First-principles data

Formula  Symmetry  Case  Theory  Remark  Result  measured
hexagonal CdS(112̄0)  -  10.3 Å thick layer  DFT-r2SCAN  -  ionization energy 6.3 eV  CdS (P63mc): ionisation energy 7.26 eV (photoemission)
MgSnSTe  R3m, #160  -  DFT (LDA)  -  E_f -0.7 eV atom⁻¹  -
ordered Si₀.₅Sn₀.₅  Ama2, #40  Ge_Si (3-fold site), substituted fraction x = 1/16  DFT-PBE  doubtful: it includes the strain energy of another functional's geometry  energy of substitution -0.3 eV  -
ordered GaP₀.₂As₀.₈(112̄0)  R3m, #160  4.0 Å thick layer  revTPSS  doubtful: it includes the strain energy of another functional's geometry  γ_surf 0.5 J/m^2  -
CdI2-type PtO₂  -  ultrathin sheet, 3L  DFT-r2SCAN  -  ionization energy 7.2 eV  -
ordered K₀.₈Na₀.₂Cl(112̄0)  R3̄m, #166  8.8 Å thick layer  DFT-PBE  -  electron affinity (EA) 1.6 eV  -
HfZrN2Cl2  R3m  sheet, 2 layers  PET-MAD-S 1.6+D3(BJ) (machine-learned potential)  -  energy of cleavage 0.2 J/m^2  -
MgCd₂Te₃  P3m1, #156  -  SevenNet-0 (machine-learned potential)  -  E_f -0.6 eV atom⁻¹  -